DFT results

Formula, Space group, System, Functional, Remark, Result, measured
BiTaO4, P-1, "Nb substituting for Ta (site 1 of 2), 1 in 4", PBEsol, -, substitutional energy 0.68 eV, -
Y2Rh4AlGe3, P-4m2, -, HSE06, -, E_f -1.09 eV/atom, -
TiAl3N4, I4/mmm, "neutral Al-on-Ti antisite, 40-atom cell", PBEsol, -, density of states within about 0.4 eV of the Fermi energy 0.231 states/eV per atom, -
Li2CdTl(110), F-43m, film thickness 9.5 Å, LDA, -, work function Φ 4.11 eV, -
KYSiSe3S, P21, -, PBEsol, -, E_f -1.29 eV/atom, -
full-Heusler Co2FeSi, -, -, HSE06, -, density of states within about 0.4 eV of the Fermi energy 0.114 states/eV per atom; spin polarization near the Fermi level 99.75 %; maximum local spin moment 3.314 μ_B, "ordered moment 2.6 μB (L2_1 full Heusler, for Fe, 300 K, XMCD at L2)"
VRh2Ga, P4/mmm, -, PBEsol, -, E_f -0.56 eV/atom, -
Ti5V3C2N2(010), Cm, film thickness 3.4 Å, LDA, -, work function Φ 3.17 eV, -
V8Ru, I4/mmm, "(110) surface, 18.8 Å film", WC, doubtful: it includes the strain energy of another functional's geometry, specific surface energy 3.11 J/m^2, -
Y4AsSe3, Cmmm, "S(Se) defect (site 1 of 2), substitution level 1/12", r2SCAN, -, substitutional energy -0.31 eV, -
ordered In0.5Ga0.5As0.5Sb0.5(110), P2221, film thickness 13.0 Å, PBEsol+D3(BJ), doubtful: it includes the strain energy of another functional's geometry, specific surface energy 0.76 J/m^2, -
SrLaPt2P2, P-3m1, -, HSE06, -, density of states within about 0.2 eV of the Fermi energy 0.171 states/eV per atom, -
La2Ir4ZnGe3, P-4m2, "Hg substituting for Zn, 1 in 4", r2SCAN+SOC, -, density of states within about 0.4 eV of the Fermi energy 0.501 states/eV per atom, -
Hf5TaRu6(001), Immm, film thickness 20.3 Å, r2SCAN+SOC, doubtful: it includes the strain energy of another functional's geometry, specific surface energy 2.26 J/m^2, -
RhAuSn2, P-3m1, -, HSE06, -, density of states within about 0.2 eV of the Fermi energy 0.356 states/eV per atom; avg. Fermi velocity vF 10.26 10⁵ m/s, -
Y2ZrAs3, I4/mmm, -, LDA, doubtful: it includes the strain energy of another functional's geometry, E_f -1.44 eV/atom, -